With r2SCAN, we obtain for hexagonal UAuSn (P-6m2) a V/N of 24.3 Å3/atom. With r2SCAN, we obtain for Sr2MgGe2O7 melilite a V/N of 14.8 Å3/atom. With r2SCAN, we obtain for tetragonal NaPtSb (P4/nmm) (spin polarization neglected) a V/N of 23.8 Å3/atom. With PBE, we obtain for LiAuO2 (I4122) a V/N of 12.2 Å3/atom. Calculations on triclinic Li5Mn3F12 (P1) with r²SCAN+U yield a V/N of 10.6 Å3/atom. Calculations on monoclinic Mn2F5 (C2) with r²SCAN+U yield a V/N of 12.5 Å3/atom. With r2SCAN, we obtain for cubic Sr8Rh5 (Pm-3m) a V/N of 29.3 Å3/atom. With r²SCAN+rVV10, we obtain for ScHCl2 (P63/mmc) a V/N of 16.8 Å3/atom. Calculations on orthorhombic YAcSeS2 (Pnma) with r²SCAN+D4 yield a V/N of 25.4 Å3/atom. With r2SCAN, we obtain for hexagonal ScAuCd (P-62m) a V/N of 20.1 Å3/atom. Calculations on ZnBeCr4S8 (F-43m) with r2SCAN yield a V/N of 17.0 Å3/atom. Calculations on monoclinic sodium cyanate (NaOCN) (Cm) with r2SCAN yield a V/N of 13.7 Å3/atom. Calculations on orthorhombic CaPtGa (Pnma) with r²SCAN+rVV10 yield a V/N of 19.5 Å3/atom. Experimentally, CaPtGa (Pnma) has a volume of 20.14 Å³/atom (diffraction). Calculations on monoclinic CsScHfO4 (P2_1/m) with r2SCAN yield a V/N of 17.9 Å3/atom. Calculations on triclinic MnCrO2(OH)2 (P1) with r²SCAN+U yield a V/N of 8.0 Å3/atom. With r²SCAN+U, we obtain for tetragonal Cs2MnF5 (P4/mmm) a V/N of 21.7 Å3/atom. Calculations on tetragonal MgMnF4 (I4_1md) with r²SCAN+U+rVV10 yield a V/N of 11.9 Å3/atom. Calculations on triclinic LiAlSi2N4 (P1) with PBE yield a V/N of 9.9 Å3/atom. Calculations on tetragonal Li8U3N8 (I-4m2) with r2SCAN yield a V/N of 13.7 Å3/atom. Calculations on monoclinic ZrTiSe4S2 (Pm) with vdW-DF-cx yield a V/N of 21.0 Å3/atom. With r²SCAN+rVV10, we obtain for trigonal MnGeI (P-3m1) a V/N of 25.2 Å3/atom. Calculations on monoclinic scandium orthoniobate (ScNbO4) (Pc) with r2SCAN yield a V/N of 11.0 Å3/atom. Calculations on monoclinic antimony tritelluride (Sb2Te3) (C2/m) with r²SCAN+rVV10 yield a V/N of 33.3 Å3/atom. Experiment gives Sb2Te3 (R-3m) a volume of 31.97 Å³/atom (302 K, diffraction). With PBE, we obtain for cubic uranium trialuminide (UAl3) (Pm-3m) a V/N of 19.5 Å3/atom. In experiments on it, the volume is 19.23 Å³/atom (diffraction).